r²SCAN predicts that C49 hafnium disilicide ((010) in-plane biaxial strain of +1.5%, no out-of-plane cell relaxation) has a theoretical bandgap of 0.00 eV. As measured, unstrained HfSi2 (Cmcm) has a band gap of 0 eV (metallic, no gap).
PBEsol+D3 predicts that Au2ZnSiS4 [Pmn21] has a volume of 19.5 Å3/atom.
HSE06 gives cubic ScIrSn [F-43m, cubic] a theoretical bandgap of 0.00 eV.
HSE06 predicts that tetragonal CaPdNiP2 [I-4m2, tetragonal] (remark: without LO-TO splitting) has a maximum zone-center phonon frequency (no LO-TO splitting) of 433 cm⁻¹.
PBEsol predicts that inverse perovskite Er3InN has a density ρ of 9.723 g/cc, a mean nearest-neighbor separation of 2.576 Å, a lattice constant a of 4.758 Å and an average N-site bond length (6 nearest neighbors) of 2.379 Å. Experimentally, it has a = 4.736 Å (experimental value quoted from earlier work).
PET-MAD-S 1.6+D3(BJ) (machine-learned potential) predicts that tetragonal Al3P2Sb [I-4m2, tetragonal] (uniaxially strained by +1% along [001]) has an orientation-averaged phonon thermal conductivity at 300 K of 31.30 W/(m K), a lattice thermal conductivity perpendicular to the c axis at 300 K of 35.97 W/(m K) and an orientation-averaged phonon thermal conductivity at 300 K for isotopically pure material of 31.70 W/(m K).
HISS predicts that hexagonal LaCu2Ga3 [P6/mmm, hexagonal] (biaxial ε_∥ = -1.6%, (10-10) plane) has a volume of 17.2 Å3/atom.
PBEsol gives Hg4S2SeTe [P3m1] a volume of 28.4 Å3/atom.
r2SCAN+D3(BJ)-ATM predicts that LiVS3 [Cm] (remark: without LO-TO splitting) has a maximum zone-center phonon frequency (no LO-TO splitting) of 557 cm⁻¹.
mTASK gives monoclinic silicon dioxide (SiO2) [P2_1/c, monoclinic] (biaxial ε_∥ = -0.75%, (100) plane) a theoretical lowest direct bandgap of 9.466 eV. In the lab, unstrained SiO2 (P42/mnm) shows an optical gap of 8.75 eV (single crystal, 290 K, optical absorption threshold).
PBEsol predicts that tetragonal MgPbHg2S4 [I-42m, tetragonal] has a Debye characteristic temperature from elastic data of 118.3 K.
r2SCAN+rVV10 predicts that monoclinic TaMoIr10 [C2/m, monoclinic] has a DOS within ~0.4 eV of E_F of 0.630 states/eV per atom.
PET-MAD-S 1.6 (machine-learned potential) predicts that tetragonal BaCdBiF [P4/nmm, tetragonal] (remark: doubtful: the cell is unstable against strain in DFT) has a C44 of 19.79 GPa, a ν_H of 0.293, a longitudinal acoustic velocity (polycrystalline average) of 2.814 km s⁻¹, a transverse wave speed c_T in a polycrystalline solid of 1.522 km s⁻¹ and a Debye characteristic temperature from elastic data of 168.7 K.
r²SCAN gives monoclinic K2CaGe2S4 [C2/m, monoclinic] a G_VRH of 14.79 GPa, a Hill-averaged Young's modulus of 37.88 GPa, an ω_max(Γ) of the simulation cell of 336.0 cm⁻¹, a ν_H of 0.280, a longitudinal acoustic velocity (polycrystalline average) of 4.082 km s⁻¹ and a transverse wave speed c_T in a polycrystalline solid of 2.256 km s⁻¹.
OFR2 gives SrMnGe [P4/nmm] (+2% uniaxial strain along [001]) a total magnetic moment per atom of 0.78 μ_B/atom.
r²SCAN predicts that orthorhombic HgZn3SeTe3 [Pmm2, orthorhombic] (shear strain of +1.12% between the [100] and [010] directions) has a min. optical phonon freq. at Γ (imag. as negative) of 27.16 cm⁻¹.